Computed values

- Ta$_4$C$_5$ (space group I4/m), -2% (001) biaxial strain: PBE average volume per atom 11.7 Å³/atom
- HfNb3C2N2 (space group P-6m2): MACE-MPA-0 (machine-learned potential) average volume per atom 11.3 Å³/atom
- PtCo$_2$Fe (space group Cm): EAM (force field) Voigt–Reuss–Hill shear modulus 44.21 GPa, E$_{VRH}$ 122.6 GPa
- NiCo$_2$Fe$_3$ (space group Cmmm), uniaxial strain ∥ [100]: -1.5%: PBEsol lattice parameter a 3.738 Å, b-axis length 11.31 Å, c 3.093 Å, crystal density 8.737 g cm⁻³, average nearest-neighbor distance ⟨d$_{NN}$⟩ 2.421 Å, shortest Fe–X distance (X in the first shell) 2.416 Å
- Cs$_2$FI (space group P4/mbm): GW (G0W0 from PBE) calculated smallest valence-to-conduction band gap at the same k-point 5.386 eV
- zinc silicon nitride (space group P3m1), +2.4% (0001) biaxial strain, out-of-plane dimension fixed: PBE calculated E$_{gap}$ 0.37 eV
- SnGe$_2$SiO$_8$ (space group C2/m), uniaxial strain ∥ [001]: -0.5%: PBEsol average volume per atom 9.6 Å³/atom
- Si$_3$Ge$_3$N$_8$ (space group Pm), +1.2% (001) biaxial strain: PBE0@PBE calculated smallest valence-to-conduction band gap at the same k-point 5.274 eV
- CoPdSi2 (space group P21): PET-OMat-S (machine-learned potential) compression modulus 183 GPa
- nickel monosilicide (space group P6$_3$/mmc), initial structure: wurtzite: PBE formation energy -0.02 eV/atom [measured: NiSi (Pnma): formation enthalpy -86.3 kJ/mol]
- InB$_3$N$_3$P (space group Pmm2): MACE-MPA-0+D3(BJ) (machine-learned potential) (remark: without LO-TO splitting) highest Γ-point phonon frequency 1268 cm-1
- AuBiAsBr (space group R3m): PBE+D3(BJ) electron band mass 0.41 m_e